Computed values

DFT (PBEsol) run on Pb2SSe (R-3m) finished: volume per atom = 27 Å³/atom
CHGNet 0.3.0 (machine-learned potential) run on BiSbSTe2 (Pm) (remark: doubtful: it relaxed to a cell whose proportions differ from the given one's by over 8%) finished: volume per atom = 36 Å³/atom
PBE+D3(BJ) run on Ga2SeS (P-6m2) finished: volume per atom = 23 Å³/atom
DFT (PBE) run on cubic NbN finished: volume per atom = 11 Å³/atom; vs expt.: volume = 10.52 Å³/atom (diffraction)
DFT-LDA run on B4N3P (Pmm2) finished: volume per atom = 10 Å³/atom
GFN1-xTB (tight binding) run on diamond-cubic Ge finished: volume per atom = 24 Å³/atom; vs expt.: volume = 22.64 Å³/atom (298 K, diffraction)
DFT (PBE) run on SnSiO4 (Cmmm) finished: volume per atom = 10 Å³/atom
r2SCAN meta-GGA run on tungsten titanium vanadium oxide W2TiVO8 (Cmm2) finished: volume per atom = 11 Å³/atom